Computed values

hexagonal SnNi3, biaxially strained by +1.6% in the (10-10) plane; r2SCAN meta-GGA; volume 12.8 Å³/atom; vs measured: unstrained SnNi3 (P63/mmc): volume 12.89 Å³/atom (diffraction)